DFT results

- NbRuO4 (Cmmm), at 10 GPa: BLYP (remark: doubtful) largest single-site spin moment (m_max) 0.000 μB
- melilite-type CoBa2Si2O7, spins ferromagnetic: r2SCAN0 largest single-site spin moment (m_max) 2.744 μB
- BaErPI2 (P-6m2), at 6 GPa: HSE largest single-site spin moment (m_max) 2.991 μB
- CoY2SrO5 (Immm): GGA-PBEsol (remark: doubtful: the k-mesh, or the interpolation on it, may be too coarse) largest single-site spin moment (m_max) 1.703 μB
- ZnCd2CuO4 (Amm2): r2SCAN+D4 largest single-site spin moment (m_max) 0.649 μB
- rhombohedral lanthanum ferrite (R-3c), spins alternating (0001) planes: LDA largest single-site spin moment (m_max) 3.592 μB [experimental value: LaFeO3 (orthorhombic perovskite, Pnma): ordered moment 4.6 μB (for Fe)]
- nickel phosphorus trisulfide (C2/m), -1% biaxial strain in the (001) plane: LDA largest single-site spin moment (m_max) 0.937 μB [experimental value: unstrained NiPS3 (monoclinic layered honeycomb, C2/m): ordered moment 1.05 μB (for Ni, quoted from earlier experiment)]
- nickel oxide (R-3m), +5.4% shear strain between [1-100] and [0001]: GGA-PBEsol largest single-site spin moment (m_max) 1.258 μB, elastic strain energy 8.105 meV per atom, tangential stress 5.463 GPa [experimental value: unstrained NiO (rhombohedral, R-3m): ordered moment 2 μB (for Ni, neutron diffraction)]
- wolframite-type nickel tungstate, -2.4% uniaxial strain along [100]: BLYP largest single-site spin moment (m_max) 1.548 μB [experimental value: NiWO4 (P2/c): ordered moment 2.25 μB (for Ni, by neutron diffraction, on a single crystal)]
- MnLa2Ba2O6 (I4/mmm), -1.5% uniaxial strain along [110], other dimensions held: PW91 largest single-site spin moment (m_max) 3.586 μB
- YMn4Si4 (P42/n): GGA-PBE largest single-site spin moment (m_max) 0.280 μB
- TiNiY2O6 (P4/mmm): GGA-PBE (remark: not the ground state; doubtful) largest single-site spin moment (m_max) 0.418 μB
- Ni20Hf3B6 (Fm-3m): GGA-PBE largest single-site spin moment (m_max) 0.000 μB
- cubic perovskite KMnF3 (Pm-3m): GGA-PBEsol (remark: not the ground state) largest single-site spin moment (m_max) 4.460 μB [experimental value: ordered moment 5.1 μB (perovskite, for Mn, neutron diffraction)]
- Sc2BiFeO6 (Cm), +2% biaxial strain in the (001) plane: LAK largest single-site spin moment (m_max) 4.030 μB
- CoCuAgO2 (Pnma): r²SCAN largest single-site spin moment (m_max) 2.460 μB
- VZr3O8 (Pm-3m): HSE03 largest single-site spin moment (m_max) 1.013 μB
- CsAgCoF4 (P21/c): r²SCAN largest single-site spin moment (m_max) 2.700 μB
- cadmium chromium selenide spinel: SCAN largest single-site spin moment (m_max) 3.064 μB
- iron(III) fluoride (Pm-3m): PBE+U largest single-site spin moment (m_max) 4.487 μB [experimental value: FeF3 (Fd-3m): ordered moment 3.32 μB (for Fe, by neutron scattering)]
- CaMnAsBi (I-4m2), on the lattice of BaMnAsBi: GGA-PBE largest single-site spin moment (m_max) 3.795 μB
- V5BaRb4O15 (C2/m): r²SCAN largest single-site spin moment (m_max) 0.600 μB
- NiFeCl4 (Cmmm): HSEsol largest single-site spin moment (m_max) 3.564 μB
- B2 CoFe (Pm-3m): GGA-PBE largest single-site spin moment (m_max) 2.780 μB, Poisson's ratio (Hill) 0.292, polycrystalline longitudinal sound velocity 6.128 km/s, transverse sound velocity vt of the polycrystalline aggregate 3.319 km/s, Debye temperature from elastic wave velocities 488.9 K [experimental value: ordered moment 3 μB (B2, for Fe, ordered alloy, approximate value, polarised neutron diffraction)]
- NiFeGe2O6 (R-3): GGA-PBE (remark: not the ground state) largest single-site spin moment (m_max) 3.680 μB
- VLiF5 (C2/c): PBE+U largest single-site spin moment (m_max) 0.990 μB
- HfVO4 (P-4m2): AM05 largest single-site spin moment (m_max) 1.023 μB
- Mn4Cr4Ge7 (I4/mmm): GGA-PBE largest single-site spin moment (m_max) 2.350 μB
- schafarzikite (FeSb2O4): r²SCAN largest single-site spin moment (m_max) 3.630 μB [experimental value: ordered moment 3.8 μB (for Fe, 4.2 K)]
- barium iron tantalate (P4/mmm), spins ferromagnetic: HSEsol largest single-site spin moment (m_max) 4.228 μB
- Li2MnSeO6 (Pnn2): PBE+U largest single-site spin moment (m_max) 3.110 μB
- VInO3 (Pnma): HSE largest single-site spin moment (m_max) 1.527 μB